According to DFT-PBE, PbCaFeTaO<sub>6</sub> (F-43m, No. 216) has a density of states within about 0.2 eV of the Fermi level of 0.418 states/eV per atom, a spin polarisation near the Fermi level of -99.99 % and a largest spin moment on one atom of 0.845 μB.
At the AM05 level, Zr<sub>10</sub>AlCd<sub>6</sub>Sn (P-31m, No. 162) (remark: doubtful: it includes the strain energy of another functional's geometry) shows a formation energy of -0.13 eV/atom.
At the MACE-MPA-0 (machine-learned potential) level, PdPtI<sub>4</sub> (Pc, No. 7) shows a volume of 36.0 Å³/atom.
At the DFT (LDA) level, InBAs<sub>2</sub> (P-4m2, No. 115) (+4.5% biaxial strain parallel to (001)) shows a volume of 20.7 Å³/atom.
At the PBE+U level, Mn<sub>5</sub>B<sub>3</sub>O<sub>9</sub>F (Cm, No. 8) shows a volume of 11.2 Å³/atom.
According to DFT (LDA), InGeSbTe<sub>4</sub> (I-4m2, No. 119) has a theoretical band gap of 0.00 eV.
At the GFN1-xTB (tight binding) level, 14H-SiC (P3m1) (-3.6% biaxial strain in the (0001) plane) shows a mean electron effective mass of 0.63 m_e. As measured, unstrained SiC (α, wurtzite, P63mc) has an electron mass of 0.6 m_e.
According to AM05, Pt6Ge2Si (P-6) has a density of states within about 0.2 eV of the Fermi level of 0.207 states/eV per atom.
At the HSE06@PBE level, Cd3ZnS3Se (Ima2) shows a theoretical band gap of 1.92 eV.
According to DFT-PBE, TiSiTaC<sub>3</sub> (C222<sub>1</sub>, No. 20) has a formation energy of -0.02 eV/atom.
At the DFT-PBEsol level, CoPd<sub>3</sub> (P4/mmm, No. 123) (P = 4 GPa) shows a lattice constant a of 3.102 Å, a lattice constant c of 5.641 Å, a density of 11.57 g/cm³, a mean distance to the nearest neighbour of 2.584 Å, a shortest distance from Pd to its first shell of neighbours of 2.558 Å and a longest distance from Pd to its first shell of neighbours of 3.102 Å.
According to DFT-HSE06, InAlN<sub>2</sub> (P3m1, No. 156) (P3m1 chemical order, 38% hetero-pairs) (remark: doubtful: it includes the strain energy of another functional's geometry) has an energy relative to the P3m1 order with 25% unlike pairs of -0.099 meV/atom.
At the DFT (LDA) level, PtS2 (P-3m1) (+1.6% uniaxial strain along [1-100]) shows a volume of 16.5 Å³/atom. As measured, unstrained PtS2 (P-3m1) has a volume of 18.26 Å³/atom (diffraction).
At the PET-MAD-S 1.6 (machine-learned potential) level, PbMgSSe (Pmm2, No. 25) shows a volume of 26.1 Å³/atom.
At the rSCAN level, Sr2HfNbO6 (P4/mmm) shows a formation energy of -3.36 eV/atom.
At the DFT-r2SCAN level, cubic aluminium fluoride (-3% biaxial strain parallel to (001)) (remark: doubtful) shows a hole mass (harmonic mean over directions) of 2.198 m_e.
At the LAK level, HgCd4Te5 (I-4) shows a hole mass (harmonic mean over directions) of 0.180 m_e.
According to GFN1-xTB (tight binding), wurtzite gallium(III) phosphide (P6<sub>3</sub>mc, No. 186) (under uniaxial strain of +0.8% in the [11-20] direction) has an energy relative to the unstrained cell of 0.459 meV/atom and a uniaxial stress, positive in tension of 0.821 GPa.
According to PET-OMAD-S (machine-learned potential), ZrTi3Si8 (C222) (+1.5% biaxial strain in the (001) plane) has a volume of 14.8 Å³/atom.
At the DFT-PBEsol level, PtCd4 (P4/nbm) (remark: doubtful) shows a density of states within about 0.2 eV of the Fermi level of 0.271 states/eV per atom.
At the PBEsol+SOC level, Cd<sub>3</sub>CTe (Pmmm, No. 47) (P = 4 GPa) shows a theoretical band gap of 0.00 eV.
According to DFT-PBEsol, CaCu5-type LaCo<sub>5</sub> (P6/mmm, No. 191) has a net magnetic moment of 1.14 μB/atom. In experiments on it, the saturation moment per atom is 1.18 μB (CaCu5 type, 4.2 K).
According to LAK, CaTiMoO6 (P312) (+2% uniaxial strain along [0001]) has a theoretical band gap of 3.14 eV.
At the DFT-PBEsol level, γ-silver sulfide iodide shows a volume of 22.1 Å³/atom. When it is measured, the volume is 23.06 Å³/atom (diffraction).
At the PW91 level, Mn<sub>2</sub>FeCo (P4mm, No. 99) (+1.5% biaxial strain parallel to (110)) shows a net magnetic moment of 1.70 μB/atom.
According to DFT-PBEsol, ScY<sub>3</sub>O<sub>6</sub> (R3, No. 146) (in the ScIn<sub>3</sub>O<sub>6</sub> lattice) has a mean distance to the nearest neighbour of 2.096 Å and a mean distance from the Y site to its 6 nearest neighbours of 2.219 Å.
At the DFT-r2SCAN level, Al<sub>3</sub>NSb<sub>2</sub> (P3m1, No. 156) shows a density of states within about 0.2 eV of the Fermi level of 0.155 states/eV per atom.
At the DFT-PBEsol level, OsC<sub>2</sub> (Pmmn, No. 59) (remark: doubtful: it includes the strain energy of another functional's geometry) shows a formation energy of 0.99 eV/atom.
At the SevenNet-l3i5 (machine-learned potential) level, WMoCuAl<sub>5</sub> (P4/mmm, No. 123) (-3% biaxial strain parallel to (110)) shows an energy relative to the unstrained cell of 24.67 meV/atom and a mean in-plane stress, positive in tension of -9.248 GPa.
According to DFT-PBEsol, In<sub>2</sub>AlGaO<sub>6</sub> (Cm, No. 8) (-4.5% biaxial strain parallel to (100)) has a volume of 11.5 Å³/atom.
According to SCAN, HfPtTe4 (P2/m) (remark: doubtful: it includes the strain energy of another functional's geometry) has a formation energy of -0.55 eV/atom.
At the DFT-PBEsol level, InAl<sub>4</sub>As<sub>3</sub>Sb<sub>2</sub> (R3m, No. 160) (in the GaAl<sub>4</sub>As<sub>3</sub>Sb<sub>2</sub> lattice) shows a mean distance to the nearest neighbour of 2.505 Å and a mean distance from the In site to its 4 nearest neighbours of 2.582 Å.